DFT results

DFT-r2SCAN gives Tm$_{2}$CdIn$_{5}$ intermetallic (Pbam) a volume of 23 Å³/atom.
r²SCAN+rVV10 gives calcium zinc phosphide (CaZn$_{2}$P$_{2}$) (P-3m1) a volume of 19 Å³/atom. Experiment gives CaZn2P2 (P-3m1) a volume of 19.31 Å³/atom (diffraction).
DFT-r2SCAN gives KGa$_{3}$ intermetallic (I-4m2) a volume of 24 Å³/atom. Experimentally, it has a volume of 24.30 Å³/atom (diffraction).
r²SCAN+rVV10 predicts that Sb$_{2}$Se$_{2}$Te (R-3m) has a volume of 29 Å³/atom. Experimentally, Sb2Se2Te (R3m) has a volume of 28.79 Å³/atom (diffraction).
DFT-r2SCAN predicts that Fe$_{3}$Co$_{4}$ intermetallic (I4/mmm) has a volume of 11 Å³/atom.
B3LYP predicts that BaMgO2 (P3121) has a volume of 17 Å³/atom.
DFT-r2SCAN predicts that Y$_{3}$ZrPd$_{12}$ intermetallic (P4/mmm) has a volume of 17 Å³/atom.
r²SCAN+U gives magnesium cobalt technetium oxide (MgCo$_{2}$Tc$_{2}$O$_{8}$) (Imm2) a volume of 11 Å³/atom.
DFT-r2SCAN predicts that Pt3Au (R-3m) has a volume of 16 Å³/atom.
DFT-r2SCAN gives strontium iridium oxide (Sr$_{2}$IrO$_{4}$) (I4/mmm) a volume of 14 Å³/atom. Measurements on Sr2IrO4 (I41/acd) find a volume of 13.89 Å³/atom (diffraction).
DFT-r2SCAN predicts that lanthanum mercury sulfide (La$_{2}$HgS$_{4}$) (C2/m) has a volume of 29 Å³/atom.
DFT-r2SCAN predicts that Th$_{4}$CdGa$_{3}$ intermetallic (Imm2) has a volume of 27 Å³/atom.
DFT-r2SCAN predicts that Mg$_{2}$IrSn intermetallic (P6$_{3}$/mmc) has a volume of 19 Å³/atom.
DFT-HSE06 predicts that magnesium beryllium telluride (MgBeTe$_{2}$) (I-42d) has a volume of 28 Å³/atom.
r²SCAN+rVV10 predicts that thallium gallium telluride (TlGaTe$_{2}$) (I4/mcm) has a volume of 31 Å³/atom. Experiment gives it a volume of 30.48 Å³/atom (diffraction).
r²SCAN+rVV10 predicts that SbSn$_{3}$Te$_{2}$ (Immm) has a volume of 30 Å³/atom.
r²SCAN+rVV10 predicts that FeCo$_{5}$Ga$_{2}$ intermetallic (I4/mmm) has a volume of 11 Å³/atom.
DFT-r2SCAN predicts that strontium magnesium arsenide (SrMg$_{2}$As$_{2}$) (P-3m1) has a volume of 25 Å³/atom.
DFT-r2SCAN predicts that AuBe5-type Ni$_{5}$Zr has a volume of 12 Å³/atom.
DFT-r2SCAN gives ZrNiIn (P-62c) a volume of 18 Å³/atom.
DFT-r2SCAN gives TiTaOs2 (Fm-3m) a volume of 15 Å³/atom.
DFT-r2SCAN gives PdAg$_{3}$ intermetallic (I4/mmm) a volume of 17 Å³/atom.
r²SCAN+rVV10 predicts that calcium indium antimonide (Ca$_{5}$In$_{2}$Sb$_{6}$) (Pbam) has a volume of 30 Å³/atom.
DFT-HSE06 gives lanthanum gold oxide (LaAuO$_{2}$) (R-3m) a volume of 19 Å³/atom.